According to Stillinger-Weber (force field), monoclinic ordered CdS0.5Te0.25Se0.25 [Pm] has a mean atomic volume of 27.6 Å3/atom.

According to PBEsol, tetragonal Li3Cl2I [I4/mmm] has a mean atomic volume of 19.9 Å3/atom.

According to PBE, tetragonal Se7S [I4/mmm] has a mean atomic volume of 22.0 Å3/atom.

At the r2SCAN level, rhombohedral ordered W1.5Mo0.5CrN3 [R3] shows a mean atomic volume of 9.5 Å3/atom.

According to LDA, monoclinic GeSi5 [C2/m] has a mean atomic volume of 19.9 Å3/atom.

According to PBEsol, tetragonal Bi2O2Se [I4/mmm] has a mean atomic volume of 18.3 Å3/atom. Measurements on Bi2O2Se (I4/mmm) find a volume of 18.49 Å³/atom (diffraction).

At the PET-OMat-S (machine-learned potential) level, MoPO5 [P4/n] shows a mean atomic volume of 12.9 Å3/atom. Measurements on MoPO5 (Cc) find a volume of 12.23 Å³/atom (300 K, diffraction).

According to r2SCAN, diamond cubic Si has a mean atomic volume of 20.2 Å3/atom. Experimentally, Si (Fd-3m) has a volume of 20.02 Å³/atom (diffraction).

At the PBEsol level, tetragonal Rb2PdCl4 [P4/mmm] shows a mean atomic volume of 31.7 Å3/atom.

According to PBEsol, cubic ordered Mg0.75Cd0.25O [P-43m] has a mean atomic volume of 12.9 Å3/atom.

According to GFN1-xTB (tight binding), rhombohedral Co6PdPtSi8 [R3] has a mean atomic volume of 12.4 Å3/atom.

According to PBEsol, Cu4SiGeO8 [I-4m2] has a mean atomic volume of 10.7 Å3/atom.

At the MACE-MPA-0+D3(BJ) (machine-learned potential) level, Al3In3WO12 [R3] shows a mean atomic volume of 11.1 Å3/atom.

At the GFN1-xTB (tight binding) level, cubic Si4Ge3C [P-43m] shows a mean atomic volume of 19.5 Å3/atom.

At the SevenNet-l3i5 (machine-learned potential) level, Mg2Sc2AlGaO8 [Pm] shows a mean atomic volume of 11.3 Å3/atom.

According to PBEsol, orthorhombic Li3Sb [Immm] has a mean atomic volume of 17.1 Å3/atom. Measurements on Li3Sb (Fm-3m) find a volume of 17.64 Å³/atom (diffraction).